Calculated properties

When the titanium indium oxide TiIn3O6 in R3, no. 146 is calculated with RPBE+U, the calculated energy band gap is 0.00 eV.
We ran r2SCAN on a (10-10)-oriented hcp copper surface (film 13.1 angstroms in thickness) and found that its calculated energy band gap is 0.00 eV. Experiment gives bulk Cu (phase not stated) a band gap of 0 eV (a metal, no gap).
We ran PBE on a (0001)-oriented slab of niobium disilicide (about 9 Å thick, with molybdenum in place of the outermost niobium) and found that its calculated energy band gap is 0.00 eV.
When the gallium aluminum nitride GaAl2N3 in Cmc21, no. 36 is calculated with revPBE+D3(BJ), the calculated energy band gap is 3.36 eV. When GaAl2N3 (alloy, P63mc) is measured, the band gap is 4.87 eV (film, optical transmittance and reflectance).